Calculated properties

| formula | space group | system | method | remark | result | measured |
|---|---|---|---|---|---|---|
| Ni2ZnSb | Fm-3m | - | PBEsol+DMFT | - | theoretical band gap 0.00 eV | - |
| MgZn2SeTe2 | P3m1 | - | MS-PBEl | - | hole mass (harmonic mean over directions) 0.283 m_e | - |
| ZrSn2S2Se4 | P3m1 | +2.4% uniaxial strain along [0001] | MACE-MPA-0+D3(BJ) (machine-learned potential) | - | lowest optical phonon at the zone centre (negative if imaginary) 16.36 cm⁻¹ | - |
| δ-Al3Ni2 | - | -1% uniaxial strain along [11-20] | LDA | - | volume 12.9 Å³ per atom | - |
| Cu2MnSiSe4 | I-42m | +0.8% biaxial strain in the (001) plane | PBEsol | without LO-TO splitting | highest zone-center phonon frequency 386 cm⁻¹ | - |
| Pd2CuAgSn8 | #139 | - | HSE06 | - | theoretical band gap 0.00 eV | - |
| MgCd4S2Se3 | Imm2 | - | AM05 | - | mean electron effective mass 0.11 electron masses | - |
| Pd2AuIn | #123 | - | optPBE-vdW | - | volume 17.3 Å³ per atom | - |
| TiV2Ru | F-43m | at 9 GPa | mBEEF | - | volume 13.2 Å³ per atom | - |
| KHI2 | #166 | - | r2SCAN | - | volume 46.0 Å³ per atom | - |
| Nb2Si | #140 | on the lattice of Mo2Si | PBEsol | - | density of states within about 0.2 eV of the Fermi level 0.678 states/eV per atom; Drude plasma energy (mean over directions) 4.146 eV; Drude plasma energy (in the basal plane) 3.627 eV; Drude plasma energy (along c) 5.025 eV; resistivity times mean free path, ρλ (mean over directions) 12.72 10⁻¹⁶ Ω m²; resistivity times mean free path, ρλ (in the basal plane) 14.90 10⁻¹⁶ Ω m² | - |
| Fr2Se2S | #36 | - | PBEsol | doubtful | hole mass (harmonic mean over directions) 3.199 m_e | - |
| L12 VPd3 | - | +0.75% uniaxial strain along [111] | HSE06 | not the ground state | density of states within about 0.2 eV of the Fermi level 0.703 states/eV per atom; spin polarisation near the Fermi level 34.63 %; largest spin moment on one atom 2.203 μB | - |
| ZrCr2Mn | F-43m | - | HISS | - | theoretical band gap 0.00 eV | - |
| Ag3IrAu2 | #123 | - | PBEsol | - | density of states within about 0.2 eV of the Fermi level 0.665 states/eV per atom; shear modulus (Hill average) 40.98 GPa; Young's modulus (Hill average) 113.8 GPa; elastic constant C11 261.3 GPa; elastic constant C12 120.6 GPa; elastic constant C13 143.5 GPa | - |
| GaAlP2 | #25 | - | r2SCAN | without LO-TO splitting | highest zone-center phonon frequency 456 cm⁻¹ | - |
| TiNbCu2 | #123 | on the lattice of TiNbZn2 | PBEsol | - | density of states within about 0.2 eV of the Fermi level 1.089 states/eV per atom; mean Fermi velocity 3.726 10⁵ m/s; Drude plasma energy (mean over directions) 5.910 eV; Drude plasma energy (in the basal plane) 6.324 eV; Drude plasma energy (along c) 4.978 eV; resistivity times mean free path, ρλ (mean over directions) 6.445 10⁻¹⁶ Ω m² | - |
| Sc2InAlN4 | #10 | - | HSE06 | - | theoretical smallest direct gap 2.686 eV | - |
| ZrVI6 | #162 | - | PBEsol+DMFT | not the ground state | largest lasting moment of a d shell in the paramagnet 3.002 μB; largest instantaneous moment of a d shell 3.145 μB | - |
| Cd3Zn3S2Te4 | #8 | +1.5% biaxial strain in the (001) plane, other dimensions held | AM05 | - | theoretical band gap 0.16 eV | - |
| GeTe | #194 | - | PBEsol | - | elastic Debye temperature 230.1 K | GeTe (trigonal, distorted NaCl, R3m): Debye temperature 205 K (calorimetric, 3-D Debye fit to heat capacity, 50 K to room temperature) |
| W2ZnO4 | #227 | -0.75% biaxial strain in the (111) plane | PET-MAD-S 1.6 (machine-learned potential) | - | lowest optical phonon at the zone centre (negative if imaginary) -503.5 cm⁻¹ | - |
| Co3Ag2Al | #12 | - | PBEsol | - | net magnetic moment 0.76 μB per atom | - |
| Li6NO5I | #216 | - | r2SCAN+D3(BJ)-ATM | without LO-TO splitting | highest zone-center phonon frequency 929 cm⁻¹ | - |
| Ag3PS4 | #215 | +1.5% biaxial strain in the (111) plane | SOGGA11 | - | theoretical smallest direct gap 1.601 eV | unstrained Ag3PS4 (Pmn21): band gap 2.43 eV (powder, diffuse reflectance) |
| YScSn2 | #6 | - | r2SCAN | - | lattice constant a 4.384 Å; lattice constant b 4.220 Å; lattice constant c 5.984 Å; density 5.985 g/cm³; mean distance to the nearest neighbour 3.014 Å; mean distance from Sc to its 9 nearest neighbours 3.252 Å | - |
| Lu2MnCo2 | #71 | on the lattice of Y2MnCo2 | HISS | doubtful: it relaxed to a cell whose proportions differ from the given one's by over 8% | theoretical band gap 0.00 eV | - |
| Zr2AuAg | Pmmm | - | r2SCAN | - | formation energy -0.27 eV per atom | - |
| YScS2 | #8 | - | PBEsol | - | volume 18.9 Å³ per atom | - |
| Ti3ZnN | #194 | - | PET-OMat-S (machine-learned potential) | - | volume 13.9 Å³ per atom | - |
| BeHgS2 | #122 | - | DD-RSH-CAM | - | theoretical smallest direct gap 2.741 eV | - |
| AgHgPTe4 | #7 | - | r2SCAN+D3(BJ)-ATM | - | hole mass (harmonic mean over directions) 0.206 m_e | - |